CuSn4 [Ccce] by r²SCAN → ρ 7.461 g/cm³, mean nearest-neighbor separation 2.775 Å, lattice constant a 6.314 Å, b 12.01 Å, c 6.318 Å, average bond length from Cu to its 8 closest atoms 2.779 Å
In₆P₃SbAs₂ [Cm] by r²SCAN → ρ 5.187 g/cm³, mean nearest-neighbor separation 2.597 Å, lattice constant a 15.95 Å, b 4.290 Å, c 10.24 Å, lattice angle β of the conventional cell 105.8 °
CoFe₂Cu₂ [P2/m] by GGA-PBEsol → ρ 8.903 g/cm³, mean nearest-neighbor separation 2.455 Å, lattice constant a 4.405 Å, b 2.476 Å, c 10.34 Å, lattice angle β of the conventional cell 100.1 °
A15 V₃Ge, under uniaxial strain of -2.4% in the [110] direction by r²SCAN → ρ 7.089 g/cm³, mean nearest-neighbor separation 2.414 Å, min. Ge–1NN distance 2.631 Å, d_max from Ge to its first coordination shell 2.653 Å, mean transverse normal strain 0.916 %
ZnPtSn [F-43m] by r²SCAN → ρ 10.74 g/cm³, mean nearest-neighbor separation 2.670 Å, lattice constant a 6.166 Å, mean Zn-site bond distance (CN = 4) 2.670 Å
TlHPbF₆ [P1] by GGA-PBEsol → ρ 5.831 g/cm³, mean nearest-neighbor separation 1.826 Å, lattice constant a 4.397 Å, mean Pb-site bond distance (CN = 6) 2.149 Å
Rh₃Pt₆ZnCd₂ [C2/m] by r²SCAN → ρ 16.12 g/cm³, mean nearest-neighbor separation 2.740 Å, lattice constant a 7.883 Å, b 7.813 Å, c 6.242 Å, lattice angle β of the conventional cell 108.6 °
InZn₅ [P4/mmm] by r²SCAN → ρ 7.485 g/cm³, mean nearest-neighbor separation 2.718 Å, lattice constant a 2.889 Å, c 11.74 Å, mean Zn-site bond distance (CN = 12) 2.815 Å
NbWSe₄ [Cm] by r2SCAN+rVV10 → ρ 7.706 g/cm³, mean nearest-neighbor separation 2.563 Å, lattice constant a 13.49 Å, b 3.350 Å, c 6.118 Å, lattice angle β of the conventional cell 112.5 °
TaFe₂In [Fm-3m] by r²SCAN → ρ 12.07 g/cm³, mean nearest-neighbor separation 2.631 Å, lattice constant a 6.075 Å, mean Fe-site bond distance (CN = 8) 2.631 Å
TaNb₅C₆ [P-6] by r²SCAN → ρ 8.131 g/cm³, mean nearest-neighbor separation 2.166 Å, lattice constant a 5.313 Å, c 5.995 Å, average bond length from Ta to its 3 closest atoms 2.191 Å, average bond length from Nb to its 3 closest atoms 2.184 Å
AuAl₆Si₂ [P-62m] by r²SCAN → ρ 4.628 g/cm³, mean nearest-neighbor separation 2.563 Å, lattice constant a 6.633 Å, c 3.908 Å, mean Au-site bond distance (CN = 9) 2.631 Å
Ga4PSb3 [P3m1] by r²SCAN → ρ 5.264 g/cm³, mean nearest-neighbor separation 2.541 Å, lattice constant a 4.208 Å, c 13.89 Å, mean Ga-site bond distance (CN = 4) 2.588 Å
MnIrRhSn [Pmmm] by GGA-PBEsol (remark: not the ground state) → ρ 12.92 g/cm³, mean nearest-neighbor separation 2.702 Å, lattice constant a 3.530 Å, b 4.092 Å, c 4.171 Å, mean Rh-site bond distance (CN = 12) 2.785 Å
Ba₂LuAsO₆ [Fm-3m] by r²SCAN → ρ 7.660 g/cm³, mean nearest-neighbor separation 2.102 Å, lattice constant a 8.134 Å, mean As-site bond distance (CN = 6) 1.865 Å
Mo₃SiGe₅ [C2] by r²SCAN → ρ 8.500 g/cm³, mean nearest-neighbor separation 2.614 Å, lattice constant a 4.764 Å, b 8.269 Å, c 6.736 Å, lattice angle β of the conventional cell 90.20 °
Ca₄Sc₆O₁₃ [I-43m] by HSE → ρ 2.567 g/cm³, mean nearest-neighbor separation 2.040 Å, lattice constant a 9.381 Å, mean Sc-site bond distance (CN = 4) 1.972 Å
VPd₂Pt [P4/mmm] by r²SCAN → ρ 13.04 g/cm³, mean nearest-neighbor separation 2.729 Å, average bond length from Pt to its 12 closest atoms 2.744 Å, average bond length from Pd to its 12 closest atoms 2.744 Å
LuOI [P4/nmm] by r2SCAN+D3(BJ) → ρ 7.764 g/cm³, mean nearest-neighbor separation 2.573 Å, lattice constant a 3.855 Å, c 9.147 Å, mean Lu-site bond distance (CN = 4) 2.205 Å [experimental value: a = 3.858, c = 9.189 Å]
H₃F₂ [P1] by r2SCAN+D3(BJ) → ρ 1.222 g/cm³, mean nearest-neighbor separation 0.932 Å, min. H–1NN distance 0.743 Å
Sr2LaFe2RuO9 [P-3m1] by r²SCAN → ρ 6.254 g/cm³, mean nearest-neighbor separation 2.106 Å, lattice constant a 5.514 Å, c 6.765 Å, average bond length from Fe to its 6 closest atoms 1.947 Å, average bond length from Ru to its 6 closest atoms 1.958 Å
Y₆Si₃TeS₂ [C2/m] by r²SCAN → ρ 4.572 g/cm³, mean nearest-neighbor separation 2.841 Å, lattice constant a 12.93 Å, b 5.839 Å, c 8.201 Å, lattice angle β of the conventional cell 108.2 °
Mg₄NbSO₄ [I4/m] by r²SCAN → ρ 4.191 g/cm³, mean nearest-neighbor separation 2.093 Å, lattice constant a 7.038 Å, c 4.578 Å, average bond length from O to its 6 closest atoms 2.222 Å, average bond length from S to its 6 closest atoms 2.371 Å
K₄H₄TeSSe₂ [Cm] by r²SCAN → ρ 2.487 g/cm³, mean nearest-neighbor separation 1.998 Å, lattice constant a 9.002 Å, b 10.52 Å, c 7.484 Å, lattice angle β of the conventional cell 115.7 °
NbMoIr₂Al₄ [P-4m2] by r²SCAN → ρ 9.307 g/cm³, mean nearest-neighbor separation 2.673 Å, lattice constant a 3.833 Å, c 8.274 Å, mean Ir-site bond distance (CN = 12) 2.797 Å
LiK2BiCl6 [R3] by r²SCAN → ρ 3.029 g/cm³, mean nearest-neighbor separation 2.711 Å, lattice constant a 7.367 Å, c 17.73 Å, mean K-site bond distance (CN = 6) 3.273 Å
Ta₂W₄Ru [R-3m] by r²SCAN → ρ 17.64 g/cm³, mean nearest-neighbor separation 2.741 Å, lattice constant a 4.493 Å, c 19.36 Å, mean Ru-site bond distance (CN = 8) 2.755 Å
Mo₄Si₂CN [P-3m1] by r²SCAN → ρ 7.690 g/cm³, mean nearest-neighbor separation 2.250 Å, lattice constant a 3.040 Å, c 12.57 Å, mean Mo-site bond distance (CN = 3) 2.138 Å
Mg₁₀GdY [C2/m] by GGA-PBEsol → ρ 2.804 g/cm³, mean nearest-neighbor separation 3.140 Å, lattice constant a 9.165 Å, b 9.526 Å, c 7.016 Å, lattice angle β of the conventional cell 108.9 °
MgLaAg₂Cu₂ [P-3m1] by r²SCAN → ρ 7.069 g/cm³, mean nearest-neighbor separation 2.748 Å, lattice constant a 4.466 Å, c 6.883 Å, mean Cu-site bond distance (CN = 10) 2.912 Å
Na₃Ca₃AsSb₂ [P-62m] by HSE → ρ 3.405 g/cm³, mean nearest-neighbor separation 3.052 Å, lattice constant a 7.886 Å, c 4.597 Å, mean Ca-site bond distance (CN = 11) 3.471 Å
In₂BiSb [P-4m2] by r²SCAN → ρ 6.313 g/cm³, mean nearest-neighbor separation 2.869 Å, average bond length from Sb to its 4 closest atoms 2.857 Å, average bond length from Bi to its 4 closest atoms 2.908 Å